Simulation summary

According to DD-r2SCANH with spin-orbit coupling, Li2W2O7 (P-1) has a calculated band gap of 6.5 eV. As measured, it has a band gap of 4.03 eV (powder, UV-Vis diffuse reflectance).
At the HSE06 hybrid DFT level, SrCaPb (No. 62) shows a calculated band gap of 0.6 eV.
According to HSE06 hybrid DFT, TiO2(B) (C2/m) has a calculated band gap of 4.4 eV. Experiment gives it a band gap of 3.0 eV (TiO2 (B), n-type).
According to r2SCAN meta-GGA, Sc2Co3Ga5 (No. 72) has a calculated band gap of 0.0 eV.
According to HSE06 hybrid DFT, SnVO4 (No. 109) has a calculated band gap of 2.7 eV.
According to HSE06 hybrid DFT, Cu2WSe4 (No. 121) has a calculated band gap of 2.0 eV.
At the HSE06 hybrid DFT level, Rb2Te3 (No. 62) shows a calculated band gap of 1.4 eV.
At the HSE06 hybrid DFT level, In2GeSe (No. 122) shows a calculated band gap of 0.5 eV.
At the r2SCAN meta-GGA level, Y6AlSi2 (No. 71) shows a calculated band gap of 0.0 eV.
At the r2SCAN+rVV10 level, Cu2MgSiSeS3 (No. 31) shows a calculated band gap of 2.0 eV.
According to G0W0 with spin-orbit coupling, CdSb2 (No. 98) has a calculated band gap of 0.3 eV.
According to HSE06 hybrid DFT, Cu2ZnSiSe2S2 (No. 1) has a calculated band gap of 2.4 eV.